Computed values

- Mg2C (space group Fm-3m), Cd substituting for Mg, 1 in 32: PET-OMat-S (machine-learned potential) substitution energy 1.16 eV
- MoZr2Si6 (space group #21): DFT-LDA density of states within about 0.4 eV of the Fermi level 0.294 states/eV per atom
- L12 Rh3V, Ag_Rh, 1 out of 24: r2SCAN+SOC density of states within about 0.4 eV of the Fermi level 0.724 states/eV per atom
- CoMgLiNaF6 (space group #146): r2SCAN meta-GGA elastic Debye temperature 492.7 K
- RuSc6Te2 (space group #157), Mo_Sc (11-fold site), 1 out of 18: GGA-PBEsol substitution energy 2.05 eV
- LiK5Sb2 (space group #166), (10-10) slab, t_film = 5.1 Å: r2SCAN meta-GGA surface energy 0.26 J/m²
- TaMn2Si (space group Fm-3m), neutral Si vacancy, 32-atom cell: HSE06 hybrid DFT density of states within about 0.4 eV of the Fermi level 0.306 states/eV per atom, spin polarisation near the Fermi level -23.77 %, net spin moment of the cell 17.65 μB, largest spin moment on one atom 3.045 μB
- RuMnNbTi (space group #99): r2SCAN meta-GGA (remark: doubtful) mean Fermi velocity 4.505 10⁵ m/s
- Cd4SSe2Te (space group Amm2): TASK hole mass (harmonic mean over directions) 0.335 m_e
- Sn5S6Se4 (space group C2/m), sheet, 2 layers: HSE06+D3 mean distance to the nearest neighbour 2.591 Å, height between the outermost atoms 9.434 Å, mean spacing of the layers 6.240 Å
- AuLa4Br5 (space group #12): vdW-DF2 calculated band gap 0.00 eV
- wolframite-type TaGaO4 (space group #13), Zn_Ta, 1 out of 4: r2SCAN+rVV10 substitution energy 11.41 eV
- eulytite (Bi4Si3O12): r2SCAN meta-GGA lattice constant a 10.31 Å; vs lab value: a = 10.287 Å (diffraction)
- HfZrPd2Cu2Al2 (space group P-4m2), Ga substituting for Al (site 1 of 2), 1 in 8: r2SCAN+SOC (remark: doubtful: it includes the strain energy of another functional's geometry) substitution energy 0.32 eV
- Zn3HgCd4Se8 (space group #156), Sb_Se (site 4 of 8), 1 out of 24: r2SCAN+D3(BJ)-ATM substitution energy 2.64 eV
- ZnHg5SeTe5 (space group #1), S_Te (site 2 of 5), 1 out of 15: r2SCAN meta-GGA lattice constant a 4.506 Å, lattice constant b 9.033 Å, lattice constant c 10.15 Å, mean distance from the doped site to its 4 nearest neighbours 2.593 Å, change in volume per atom -1.722 %
- Ir3CoLa2 (space group #166): r2SCAN+rVV10 formation energy -0.56 eV per atom
- Al2AgSrSi (space group #44), (010) slab, t_film = 4.4 Å: v2-sregTM density of states within about 0.2 eV of the Fermi level 0.264 states/eV per atom
- AuV (space group #11), (010) slab, t_film = 5.5 Å: GGA-PBEsol density of states within about 0.2 eV of the Fermi level 0.892 states/eV per atom
- PtB (space group #164), (10-10) slab, t_film = 13.3 Å: r2SCAN meta-GGA surface energy 1.62 J/m²
- CaPtSn (space group P-62m), (10-10) surface, 12.7 Å film: r2SCAN meta-GGA surface energy 0.99 J/m²
- AgPtRh (space group #129): rev-vdW-DF2 density of states within about 0.4 eV of the Fermi level 0.975 states/eV per atom
- AgCu4Zn5 (space group P4/mmm), (110) surface, 6.0 Å film: r2SCAN meta-GGA mean distance to the nearest neighbour 2.506 Å, distance between the film's outermost nuclei 4.382 Å, shortest distance between two atoms 2.434 Å
- scheelite-type ScVO4 (space group I41/a), neutral V vacancy, 24-atom cell, from the pure elements: r2SCAN meta-GGA formation energy 15.79 eV